DFT results

| Crystal | Symmetry | System | Theory | Result | experimental value |
|---|---|---|---|---|---|
| InMnTa2 | P4/mmm | - | AM05 | E_form 0.0 eV/atom | - |
| NiPt7 | Fm-3m | - | WC | density of states N(E) averaged over approximately E_F ± 0.2 eV 1.676 states/eV per atom; DOS spin polarization near E_F -26.20 %; largest atomic spin magnetic moment 0.922 μB | - |
| Ga2BaGeO6 | R3 | R3 configuration, 67% heteroatomic pairs | GGA-PBEsol | volume 14 Å³ per atom | - |
| HfTi3O8 | Cm | +2% biaxial strain in the (100) plane | r²SCAN | strain energy E_s 8.326 meV atom⁻¹; mean biaxial stress (tension positive) 5.601 GPa | - |
| PbNb2O6 | Pmma | on the lattice of BaNb2O6 | M06-SX | photon energy at which the absorption coefficient reaches 10 μm⁻¹ 4.519 eV; R at 589 nm 16.17 %; optical constant n at 589 nm 2.345; Im(ñ) at 589 nm 0.000; optical constant n at 193 nm 2.707; Im(ñ) at 193 nm 1.635 | unstrained PbNb2O6 (changbaiite, R3m): refractive index 2.476 (at 589 nm, along c) |
| Al2Cu2IrRu | Fmm2 | - | GGA-PBEsol | density of states N(E) averaged over approximately E_F ± 0.2 eV 0.530 states/eV per atom | - |
| ReB3 | R-3m | - | r²SCAN | volume 9 Å³ per atom | - |
| Mn5WSc4 | P4/mmm | non-spin-polarized | HSE | calculated bandgap 0.0 eV | - |
| MnFrAs | P4/nmm | - | GGA-PBEsol | Voigt–Reuss–Hill shear modulus 6.75 GPa; polycrystalline Young's modulus (Hill) 15.16 GPa; largest atomic spin magnetic moment 3.443 μB; Poisson's ratio (Voigt–Reuss–Hill average) 0.123; longitudinal sound speed in the polycrystalline material 1.561 km s⁻¹; polycrystalline transverse sound velocity 1.023 km s⁻¹ | - |
| GeSi2C2 | R3m | - | r²SCAN+rVV10 | density of states N(E) averaged over approximately E_F ± 0.2 eV 0.109 states/eV per atom | - |
| PtCo5Mn2 | P4mm | under biaxial strain of +3% in the (110) plane | GGA-PBEsol | density of states N(E) averaged over approximately E_F ± 0.2 eV 1.010 states/eV per atom; DOS spin polarization near E_F -28.34 %; largest atomic spin magnetic moment 3.349 μB; strain energy E_s 19.29 meV atom⁻¹; mean biaxial stress (tension positive) 8.430 GPa | - |
| Co4ZnGaN2 | P-6m2 | - | r²SCAN | volume 10 Å³ per atom | - |
| Ni2CoSi4 | R-3m | - | SCAN+rVV10 | density of states N(E) averaged over approximately E_F ± 0.2 eV 0.361 states/eV per atom | - |
| PdCo2Fe5 | I-4m2 | under biaxial strain of +0.5% in the (001) plane | EAM (force field) | strain energy E_s 0.318 meV atom⁻¹; mean biaxial stress (tension positive) 0.849 GPa | - |
| TiSe | Pnma | -3.6% biaxial strain in the (001) plane | SevenNet-0 (machine-learned potential) | volume 17 Å³ per atom | unstrained TiSe (Pnma): volume 17.56 Å³/atom (diffraction) |
| Al4As3N | Pm-3m | - | r²SCAN | volume 16 Å³ per atom | - |